Simulation summary

With r²SCAN, we obtain for Sn3Si5 (R3m) (P = 4 GPa) a lattice constant a of 4.080 Å, a length of lattice vector c of 40.13 Å, a density of 4.276 g cm⁻³, a mean distance to the closest neighbouring atom of 2.463 Å, a shortest Sn–X distance (X in the first shell) of 2.524 Å and a d_max from Sn to its first coordination shell of 2.567 Å.
Calculations on HfTi2O (Cmmm) with r²SCAN yield a lattice constant a of 4.628 Å, a b-axis length of 8.334 Å, a length of lattice vector c of 3.007 Å, a density of 8.309 g cm⁻³ and a mean distance to the closest neighbouring atom of 2.139 Å.
Experiment gives CsAu (CsCl type, Pm-3m) a density of 7.065 g/cm³. Calculations on CsAu (Fm-3m) with HSE yield a lattice constant a of 7.444 Å, a density of 5.313 g cm⁻³ and a mean distance to the closest neighbouring atom of 3.722 Å.
With r²SCAN, we obtain for Rb2AgRhH6 (P-3m1) ((0001) in-plane biaxial strain of -4.5%) a lattice constant a of 5.699 Å, a length of lattice vector c of 5.312 Å, a density of 4.309 g cm⁻³, a mean distance to the closest neighbouring atom of 1.965 Å, a shortest H–X distance (X in the first shell) of 1.669 Å and a d_max from H to its first coordination shell of 1.669 Å.
Calculations on CuInAl3GaO8 (R3m) with r²SCAN yield a lattice constant a of 5.803 Å, a length of lattice vector c of 14.59 Å, a density of 5.351 g cm⁻³ and a mean distance to the closest neighbouring atom of 1.933 Å.
With HSE, we obtain for CdNiC2O6 (R-3) a lattice constant a of 4.760 Å, a length of lattice vector c of 15.69 Å, a density of 4.711 g cm⁻³, a mean distance to the closest neighbouring atom of 1.463 Å, a shortest C–X distance (X in the first shell) of 1.279 Å and a d_max from C to its first coordination shell of 1.279 Å.
Calculations on SrGaTaO5 (C2/c) with r²SCAN yield a lattice constant a of 6.913 Å, a b-axis length of 9.239 Å, a length of lattice vector c of 7.483 Å, a density of 6.363 g cm⁻³, a mean distance to the closest neighbouring atom of 1.950 Å and a conventional-cell β of 114.0 deg.
With r²SCAN, we obtain for GaAl3PAs3 (Cm) ((010) in-plane biaxial strain of -0.5%) a lattice constant a of 13.12 Å, a b-axis length of 3.990 Å, a length of lattice vector c of 6.853 Å, a density of 3.821 g cm⁻³, a mean distance to the closest neighbouring atom of 2.408 Å and a shortest P–X distance (X in the first shell) of 2.371 Å.
Experiment gives unstrained K2CdSnS4 (monoclinic) a density of 3.209 g/cm³ (calculated from lattice parameters, X-ray). Calculations on K2CdSnS4 (I-42m) ((110) in-plane biaxial strain of +1%) with r²SCAN yield a lattice constant a of 7.816 Å, a length of lattice vector c of 6.830 Å, a density of 3.483 g cm⁻³, a mean distance to the closest neighbouring atom of 2.664 Å, a shortest Cd–X distance (X in the first shell) of 2.604 Å and a d_max from Cd to its first coordination shell of 2.607 Å.
In the lab, unstrained RhAl (B2, Pm-3m) shows a = 2.981 Å. In the lab, unstrained RhAl (Pm-3m) shows a density of 8.1 g/cm³ (X-ray). Calculations on B2 RhAl (Pm-3m) (-2% biaxial strain in the (111) plane) with r²SCAN yield a lattice constant a of 2.954 Å, a density of 8.374 g cm⁻³, a mean distance to the closest neighbouring atom of 2.538 Å, a shortest Al–X distance (X in the first shell) of 2.538 Å, a d_max from Al to its first coordination shell of 2.619 Å and a (111) out-of-plane strain of 1.569 %.
Experimentally, unstrained HfO2 (phase not stated) has a density of 10.2 g/cm³. With r²SCAN, we obtain for anatase hafnium oxide (+1% axial strain in the [001] direction) a lattice constant a of 3.967 Å, a length of lattice vector c of 10.58 Å, a density of 8.398 g cm⁻³, a mean distance to the closest neighbouring atom of 2.049 Å, a shortest Hf–X distance (X in the first shell) of 2.049 Å and a d_max from Hf to its first coordination shell of 2.129 Å.
With r²SCAN, we obtain for Al3AsSb2 (I-4m2) ((001) in-plane biaxial strain of -3.6%) a lattice constant a of 4.103 Å, a length of lattice vector c of 18.62 Å, a density of 4.230 g cm⁻³, a mean distance to the closest neighbouring atom of 2.550 Å, a shortest Sb–X distance (X in the first shell) of 2.619 Å and a d_max from Sb to its first coordination shell of 2.621 Å.
As measured, unstrained LaCuO2 (delafossite, R-3m) has a = 3.833, c = 17.092 Å. With HSE, we obtain for delafossite LaCuO2 ((0001) in-plane biaxial strain of +1.2%) a lattice constant a of 3.881 Å, a length of lattice vector c of 16.89 Å, a density of 5.301 g cm⁻³, a mean distance to the closest neighbouring atom of 1.969 Å, a shortest La–X distance (X in the first shell) of 2.457 Å and a d_max from La to its first coordination shell of 2.457 Å.
Calculations on FrBrCl (C2/m) (P = 1 GPa) with r²SCAN yield a lattice constant a of 21.79 Å, a b-axis length of 4.775 Å, a length of lattice vector c of 4.775 Å, a density of 4.636 g cm⁻³, a mean distance to the closest neighbouring atom of 2.899 Å and a shortest Cl–X distance (X in the first shell) of 2.810 Å.
As measured, ZnN6 (P21/c) has a = 3.459, b = 16.261 Å (experimental cell quoted from ICSD 430428, on the paper's own axes). With r2SCAN+D3(BJ), we obtain for ZnN6 (P21/c) (+1% biaxial strain in the (100) plane) a lattice constant a of 3.432 Å, a b-axis length of 16.27 Å, a length of lattice vector c of 7.383 Å, a density of 2.597 g cm⁻³, a mean distance to the closest neighbouring atom of 1.278 Å and a shortest Zn–X distance (X in the first shell) of 1.976 Å.
Measurements on PbSe (Fm-3m) find a = 6.15 Å (NaCl type) and a density of 8.1 g/cm³ (clausthalite, cubic, single crystal). Calculations on rocksalt lead selenide with GGA-PBEsol yield a lattice constant a of 6.106 Å, a density of 8.348 g cm⁻³, a mean distance to the closest neighbouring atom of 3.053 Å and a Se–neighbour distance averaged over the 6 closest atoms of 3.053 Å.
With r²SCAN, we obtain for magnesium selenate (I-4) ((001) in-plane biaxial strain of +1.5%) a lattice constant a of 5.448 Å, a length of lattice vector c of 7.574 Å, a density of 2.471 g cm⁻³, a mean distance to the closest neighbouring atom of 1.688 Å, a shortest O–X distance (X in the first shell) of 1.637 Å and a d_max from O to its first coordination shell of 1.637 Å.
Calculations on Sr2CdO3 (Immm) with HSE yield a lattice constant a of 3.539 Å, a b-axis length of 5.063 Å, a length of lattice vector c of 10.54 Å, a density of 5.902 g cm⁻³ and a mean distance to the closest neighbouring atom of 2.447 Å.
Measurements on unstrained CdS (P63mc) find a = 5.83 Å. Measurements on unstrained CdS (greenockite, P63mc) find a density of 4.9 g/cm³ (298 K, specific gravity). With r²SCAN, we obtain for wurtzite cadmium sulfide (P6_3mc) (+1% axial strain in the [11-20] direction) a lattice constant a of 4.163 Å, a length of lattice vector c of 6.756 Å, a density of 4.698 g cm⁻³, a mean distance to the closest neighbouring atom of 2.548 Å, a shortest S–X distance (X in the first shell) of 2.548 Å and a d_max from S to its first coordination shell of 2.554 Å.
Measurements on unstrained CdIn2O4 (spinel, Fd-3m) find a = 9.165 Å and a density of 6.92 g/cm³ (powder). With HSE, we obtain for spinel CdIn2O4 (Fd-3m) (+2.4% biaxial strain in the (111) plane) a lattice constant a of 9.277 Å, a density of 6.765 g cm⁻³, a mean distance to the closest neighbouring atom of 2.197 Å, a shortest Cd–X distance (X in the first shell) of 2.202 Å, a d_max from Cd to its first coordination shell of 2.237 Å and a (111) out-of-plane strain of -2.022 %.
Calculations on wolframite-type magnesium molybdate ((001) in-plane biaxial strain of -2.4%) with r²SCAN yield a lattice constant a of 4.577 Å, a b-axis length of 5.563 Å, a length of lattice vector c of 4.969 Å, a density of 4.836 g cm⁻³, a mean distance to the closest neighbouring atom of 1.848 Å and a shortest O–X distance (X in the first shell) of 1.770 Å.
With r²SCAN, we obtain for NbRh5 (Cmmm) (+2.4% biaxial strain in the (001) plane) a lattice constant a of 3.942 Å, a b-axis length of 11.78 Å, a length of lattice vector c of 3.778 Å, a density of 11.50 g cm⁻³, a mean distance to the closest neighbouring atom of 2.710 Å and a shortest Nb–X distance (X in the first shell) of 2.730 Å.
Measurements on unstrained Co4N (Pm-3m) find a = 3.738 Å. Calculations on γ′-tetracobalt nitride (+1% axial strain in the [111] direction) with r²SCAN yield a lattice constant a of 3.706 Å, a density of 8.149 g cm⁻³, a mean distance to the closest neighbouring atom of 2.004 Å, a shortest Co–X distance (X in the first shell) of 1.853 Å, a d_max from Co to its first coordination shell of 2.633 Å and a mean lateral strain ε_lat of -0.432 %.
With r²SCAN, we obtain for In3Ga2P2Sb3 (C2) ((010) in-plane biaxial strain of -1.6%) a lattice constant a of 13.43 Å, a b-axis length of 6.226 Å, a length of lattice vector c of 9.454 Å, a density of 5.385 g cm⁻³, a mean distance to the closest neighbouring atom of 2.502 Å and a shortest Sb–X distance (X in the first shell) of 2.630 Å.